Computed values

With DFT-PBEsol, we obtain for GeSi$_{4}$C$_{5}$ (P3m1) an average volume per atom of 11 A^3/atom. Calculations on HfZrSe$_{4}$ (C2/m) with HSE06@PBE (remark: doubtful: the step to a band edge, which was taken from another method's bands, may not hold here) yield a computed E$_{gap}$ of 0.9 eV. Calculations on LaSc2S4Br (P4/mmm) with MACE-MPA-0 (machine-learned potential) yield a G$_{VRH}$ of 15.55 GPa, a Young's modulus (Voigt–Reuss–Hill average) of 42.53 GPa, an elastic stiffness coefficient c$_{11}$ of 87.00 GPa, an elastic stiffness coefficient c$_{12}$ of 59.57 GPa, an elastic stiffness coefficient c$_{13}$ of 29.89 GPa and an elastic stiffness coefficient c$_{33}$ of 76.78 GPa. With AM05, we obtain for Ba$_{3}$SrTa$_{2}$O$_{9}$ (P6$_{3}$/mmc) a conduction-band effective mass of 1.30 m0. With HSE06@PBE, we obtain for rock-salt CsCl (Fm-3m) (at 6 GPa) a computed E$_{gap}$ of 5.9 eV. In the lab, CsCl (CsCl type, Pm-3m) at ambient pressure shows a band gap of 8.3 eV (mostly low-temperature values). With DFT (r2SCAN), we obtain for rock-salt zirconium monoarsenide (+1.5% (001) biaxial strain) an electronic DOS in a window of about ±0.2 eV centered on the Fermi energy of 0.515 states/eV per atom and an avg. Fermi velocity v$_{F}$ of 7.243 10⁵ m/s. Calculations on zinc-blende GeC (F-43m) with SCAN yield a computed E$_{gap}$ of 1.9 eV. Calculations on BiAgSeTe (R3m) with PET-OMat-S+D3(BJ) (machine-learned potential) yield an average volume per atom of 26 A^3/atom. With DFT-PBE, we obtain for Ga$_{6}$Al$_{2}$NP$_{7}$ (Pm) (+1.6% (100) biaxial strain) a conduction-band effective mass of 0.13 m0. With DFT-PBE, we obtain for TiTa$_{2}$NbO$_{8}$ (C2/m) a ΔH$_{f}$ of -2.7 eV atom⁻¹. With PW91, we obtain for ZrCrN$_{2}$ (P$\bar{3}$m1) (remark: not the ground state) a computed E$_{gap}$ of 0.0 eV. With DFT-PBE, we obtain for SnGeO$_{4}$ (Pmn2$_{1}$) a conduction-band effective mass of 0.17 m0. With PET-OMAD-S (machine-learned potential), we obtain for HfZrMo$_{4}$N$_{6}$ (P312) (+1% (0001) biaxial strain) an elastic strain energy of 3.363 meV per atom and an average in-plane stress (tensile positive) of 5.066 GPa. With DFT-PBE, we obtain for Mg$_{2}$GeSnO$_{6}$ (R3) a conduction-band effective mass of 0.31 m0. Calculations on CsCl-type LuIr (+1% (001) biaxial strain) with DFT-PBEsol (remark: doubtful) yield an electronic DOS in a window of about ±0.2 eV centered on the Fermi energy of 0.264 states/eV per atom and an avg. Fermi velocity v$_{F}$ of 2.688 10⁵ m/s. Calculations on MoCu (R$\bar{3}$m) with PBE+SOC yield a computed E$_{gap}$ of 0.0 eV. Calculations on GeSb$_{2}$S$_{4}$ (R$\bar{3}$m) with DFT-PBEsol yield an electronic DOS in a window of about ±0.2 eV centered on the Fermi energy of 0.380 states/eV per atom. With DFT (r2SCAN), we obtain for WC-type tantalum mononitride (remark: without LO-TO splitting) an ω$_{max}$(Γ) of 548 cm⁻¹. With DFT (LDA), we obtain for Li$_{2}$InSn (Fm$\bar{3}$m) an average volume per atom of 18 A^3/atom. Calculations on diamond-cubic Ge (Fd-3m) with DFT-PBEsol yield a B$_{0}$ of 67 GPa. Experimentally, Ge (Fd-3m) has a bulk modulus of 77.2 GPa. Calculations on CuAu-ordered copper indium telluride (at 2 gigapascals) with DFT (LDA) yield an elastic stiffness coefficient c$_{44}$ of 28.43 GPa, a Poisson's ratio (Hill) of 0.351, a v$_{L}$ (polycrystal) of 3.792 km s⁻¹, a transverse sound velocity v$_{t}$ of the polycrystalline aggregate of 1.817 km s⁻¹ and a Debye temperature (elastic) of 199.7 K. Experiment gives CuInTe2 (I-42d) a transverse speed of sound of 1.85 km/s (at room temperature, by ultrasonic pulse-echo, on a polycrystal). Experiment gives CuInTe2 (I-42d) at ambient pressure a longitudinal speed of sound of 3.516 km/s (polycrystal, 295 K, ultrasonic pulse-echo) and a Debye temperature of 195 K (calorimetric, specific heat). Experiment gives CuInTe2 (I-42d) at ambient pressure a Poisson's ratio of 0.313. Calculations on LiRh (P-6m2) (-3% biaxial strain in the (0001) plane, other dimensions held) with DFT (r2SCAN) yield a computed E$_{gap}$ of 0.0 eV. In the lab, unstrained LiRh (P-6m2) shows a band gap of 0 eV (a metal, no gap). Calculations on Cu$_{2}$ZnO$_{4}$ (I4$_{1}$/a) (-1% (110) biaxial strain) with DFT-PBEsol yield an average volume per atom of 10 A^3/atom. Calculations on HgCoVO4 (Cmcm) with PBE+U yield an average volume per atom of 13 A^3/atom. With DFT-PBE, we obtain for LuNi$_{2}$P$_{2}$C (I4/mmm) a density ρ of 7.643 g/cm³, an average nearest-neighbor distance ⟨d$_{NN}$⟩ of 2.032 Å, a unit-cell edge length a of 3.661 Å, a lattice constant c of 11.88 Å and a mean radius of the first coordination shell around the phosphorus site of 1.727 Å. Calculations on Ba2RuTaO6 (P4/mmm) with hybrid DFT (HSE06) yield a maximum spin magnetic moment on a single atom of 0.798 μB. Calculations on Li$_{2}$SrGeS$_{4}$ (I$\bar{4}$2m) with PET-MAD-S 1.6 (machine-learned potential) yield an average volume per atom of 21 A^3/atom. In the lab, it shows a volume of 20.73 Å³/atom (293 K, diffraction). Calculations on HfZr$_{2}$Nb$_{2}$O$_{10}$ (R$\bar{3}$m) (-1% (0001) biaxial strain) with DFT-PBE yield an average volume per atom of 11 A^3/atom. Calculations on NbMo$_{3}$N$_{4}$ (P2/m) (lattice parameters set to HfMo$_{3}$N$_{4}$ values) with DFT (r2SCAN) yield an average nearest-neighbor distance ⟨d$_{NN}$⟩ of 2.194 Å and an average Nb-site bond length (6 nearest neighbors) of 2.213 Å. Calculations on LiGaHf$_{2}$O$_{6}$ (Pmm2) with PW91 yield a conduction-band effective mass of 0.61 m0. Calculations on LaFeAl$_{2}$O$_{6}$ (I$\bar{4}$2m) with DFT-PBEsol (remark: not the ground state) yield a conduction-band effective mass of 1.92 m0. Calculations on Ti$_{2}$NbVN$_{4}$ (R3m) with TPSS yield an electronic DOS in a window of about ±0.2 eV centered on the Fermi energy of 0.516 states/eV per atom.